Calculated properties

crystal, space group, system, theory, remark, calculated band gap [eV], lab value
TiWCSi, #160, on the lattice of ZrWCSi, PBEsol+DMFT, -, 0.00, -
AsN9, #148, on the lattice of SbN9, r2SCAN+D3(BJ), -, 3.44, -
W2VSnS8, Imm2, "-2.25% biaxial strain in the (010) plane, other dimensions held", HSE12s, -, 0.00, -
In2B2As3Sb, #42, at 2 GPa, PBEsol+D3(BJ), -, 0.00, -
BaSrNb4O12, #10, -, BEEF-vdW, -, 2.72, "Sr0.5Ba0.5Nb2O6 (tetragonal tungsten bronze, P4bm): band gap 3.26 eV (ceramic, spectroscopic ellipsometry)"
Sc2InS, #166, "+3% uniaxial strain along [1-100], other dimensions held", HSE06, -, 0.00, -
zircon ScVO4, -, "+3% biaxial strain in the (001) plane, other dimensions held", HSE06, -, 4.23, "unstrained ScVO4 (I41/amd): optical gap 3.49 eV (77 K, lowest band of the luminescence excitation spectrum)"
Sr2ZnAg4Ga3, #115, -, r²SCAN, -, 0.00, -
Pd2Se, #194, on the lattice of Pd2Te, N12-SX, -, 0.00, "unstrained Pd2Se (phase not stated): band gap 0 eV (a metal, no gap)"
HfTiSe4, Cm, -, r²SCAN, "doubtful: the cells may differ in a second way, such as a distortion that only some of them made, so their differences needn't come from the stated change", 0.15, -
AuCu3Sn4, #164, -, SCAN, -, 0.00, -
Ba3PbO5, #215, -, HSE06, -, 1.89, -
KCrF2Cl2, #123, -, PBEsol, not the ground state; doubtful: the gap is so narrow that the bands may be crossed or inverted, 0.10, -
AgAu2Pb, #36, -, N12, -, 0.00, -
MnTiF6, #225, -0.5% biaxial strain in the (111) plane, DD-r2SCANH, -, 5.75, -
CaCdAl4Ge2, #166, on the lattice of CaCuAl4Ge2, PBEsol, -, 0.00, -
PbNiC2O6, #166, at 2.5 GPa, HSE06, "doubtful: the k-points may have missed a band edge, or a crossing of bands", 4.44, -
Rb2ZrI3Br3, #166, at 2 GPa, GLLB-SC, -, 3.08, -
W3Ge, #223, -, LDA (VWN), -, 0.00, -
InGa2N2Sb, #156, -, N12-SX, -, 0.00, -
BiF3, #63, -, GW (G0W0 from HSE06), -, 7.60, -
AlHfTaO6, #102, -, DD-r2SCANH, -, 5.15, -
AgCu2S2O10, #12, -, optPBE-vdW, -, 0.00, -
Cd4Zn2S3Te3, #8, +0.5% biaxial strain in the (001) plane, HSE06, -, 1.02, -